compound	symmetry	case	theory	calculated E_gap [eV]	observed
sphalerite-type cadmium selenide	-	-1.5% strain applied along the [111] axis	MN15	2.4	unstrained CdSe (sphalerite, F-43m): band gap = 1.7 eV (300 K, direct)
magnesium scandium selenide	I-42m	-	r2SCAN+D3(BJ)-ATM	2.5	MgSc2Se4 (Fd-3m): band gap = 2.3 eV (powder, optical absorption)
tetragonal zircon bismuth vanadate	-	-	DD-PBE0	4.0	-
ZrAgAl	P-6m2	+1.5% strain applied along the [0001] axis	hybrid DFT (HSE06)	0.0	-
Sc2AlN3	C2/m	at the lattice parameters of Sc2GaN3	evGW@r2SCAN	1.7	-
Sc2S2Te	Immm	-	hybrid DFT (HSE06)	1.6	-
ScTa2	Fd-3m	-	hybrid DFT (HSE06)	0.0	-
VInO3	R-3	-	DFT (PBEsol)	0.0	-
Eu2Co4AsP3	Amm2	-	hybrid DFT (HSE06)	0.0	-
Ca4Zr3PbO12	Im-3m	-	GW (G₀W₀@HSE06)	4.8	-
MnHfF6	R-3	-	WC	2.9	-
silicon tetrafluoride	I-43m	external pressure of 8 GPa	DD-r2SCANH	15.0	-
silver aluminum selenide	P-4m2	-	WC+SOC	0.6	AgAlSe2 (I-42d): band gap = 2.7 eV (powder, diffuse reflectance)
Cs2SrCaI6	Fm-3m	-	DD-RSH-CAM	5.9	-
CdLaZnIn2	I-4m2	-	hybrid DFT (HSE06)	0.0	-
SrSn3S4	R-3m	-	DFT (r2SCAN)	0.4	-